Computed values

[Stillinger-Weber (force field)] Cd2ZnS2Se (space group I-4m2), -0.5% biaxial strain in the (001) plane (remark: without LO-TO splitting): top optical phonon = 436 cm⁻¹
[vdW-DF-C09] InTe-I: volume = 31.6 Å³ per atom [lab value: InTe (Fm-3m): volume 29.22 Å³/atom (diffraction)]
[DFT (LDA)] MoP (space group P-6m2) (remark: without LO-TO splitting): top optical phonon = 416 cm⁻¹ [lab value: highest zone-centre phonon 409 cm⁻¹ (single crystal, Raman at room temperature)]
[PBE+U] RbV3TaO9 (space group Pmn21): largest spin moment on one atom = 1.080 μB
[DFT-PBE] VSnS2Se2, sheet (remark: doubtful): largest spin moment on one atom = 0.877 μB
[DFT-PBE] AlInGa2O6 (space group R3), on the lattice of ScInGa2O6: mean electron mass = 0.21 electron masses
[MACE-MPA-0 (machine-learned potential)] AlCu2GaO4 (space group P-3m1): bulk modulus = 151 GPa
[optB88-vdW] SnGe7Si2 (space group R3m) (remark: doubtful: it includes the strain energy of another functional's geometry): energy of formation = 0.06 eV per atom